At the r2SCAN meta-GGA level, U3Co13B2 (No. 191) shows a magnetic moment of 0.41 μB per atom. According to HSEsol, BaAg2As2 (I4/mmm) has a theoretical Eg of 0.00 eV. At the DFT (PBE) level, SmCuS2 (P21/c) shows a volume of 19.6 Å³/atom. In the lab, SmCuS2 (P21/c) shows a volume of 19.29 Å³/atom (diffraction). At the r2SCAN+U level, CoO (No. 8) shows a crystal density of 6.42 g/cm³. Measurements on CoO (Fm-3m) find a density of 6.438 g/cm³ (298 K). At the r2SCAN meta-GGA level, BaCr2P2 (No. 139) shows a formation energy from the elements of -0.84 eV per atom. According to DFT (PBE), TlNbCl6 (C2/c) has a theoretical Eg of 2.13 eV. According to DFT (PBE), Sc3TaCo4 (No. 229) has a formation energy from the elements of -0.32 eV per atom. According to HSE06 hybrid DFT, cubic K2SiF6 has a volume of 15.3 Å³/atom. Experimentally, it has a volume of 14.99 Å³/atom (diffraction). At the r2SCAN meta-GGA level, Ba2NiCoO6 (No. 166) shows a formation energy from the elements of -1.92 eV per atom. At the r2SCAN+rVV10 level, CrAsS (No. 198) shows a theoretical lowest direct bandgap of 1.70 eV. According to r2SCAN meta-GGA, Cr2SnO6 (P42/mnm) has a formation energy from the elements of -2.01 eV per atom. According to r2SCAN meta-GGA, Rh4Bi2SbAs (No. 6) has a modulus of elasticity in shear of 40 GPa and a tensile modulus of 108 GPa. At the DFT (PBE) level, GdY3O6 (No. 2) shows a magnetic moment of 0.00 μB per atom. At the optB86b-vdW level, AlSbO3 (R-3) shows a theoretical minimum vertical gap of the isolated monolayer minus its band gap of 0.16 eV, an IP of the freestanding monolayer of 5.46 eV, a work function difference ΔΦ between the two faces of a free-standing layer of 0.00 eV, a theoretical Eg(monolayer) − Eg(bulk) of 0.97 eV and a total magnetic moment per area of an isolated single layer of 0 μB per nm². At the r2SCAN meta-GGA level, Hf2Co7 (Fmmm) shows a formation energy from the elements of -0.20 eV per atom. According to r2SCAN meta-GGA, NaCaCrH6 (No. 216) has a highest magnetic moment on any atom of 2.01 μ_B, a volume magnetization μ0M of 0.00 T and an energy advantage of parallel spin alignment over the best alternative arrangement of -7 meV per magnetic atom. At the r2SCAN meta-GGA level, RbK4NaO3 (P4/nmm) shows a volume of 20.3 Å³/atom. According to DFT (PBE), MgTeO3 (No. 14) has a magnetic moment of 0.00 μB per atom. According to HSE06 hybrid DFT, Ge2Te3 (P1) has a theoretical lowest direct bandgap of 1.74 eV. According to r2SCAN+U+rVV10, spinel Co2TiO4 (Fd-3m) has a magnetic moment of 0.86 μB per atom. According to r2SCAN meta-GGA, EuOs3B2 (P6/mmm) has a highest magnetic moment on any atom of 6.57 μ_B, a volume magnetization μ0M of 0.84 T, a Fermi-level spin polarization magnitude of 44 % and an energy advantage of parallel spin alignment over the best alternative arrangement of 15 meV per magnetic atom. At the r2SCAN+rVV10 level, Rb2ThBr6 (No. 225) shows a magnetic moment of 0.00 μB per atom. At the r2SCAN+U level, MnInOF3 (No. 38) shows a volume of 13.5 Å³/atom. According to DFT-LDA, Mn2OF2 (No. 9) has a reflectivity at 58.4 nm (TDDFT) of 5.1 %, a reflectivity at 30.4 nm (TDDFT) of 0.75 %, an absorption length at 58.4 nm (TDDFT) of 10.1 nm and an absorption length at 30.4 nm (TDDFT) of 17.4 nm.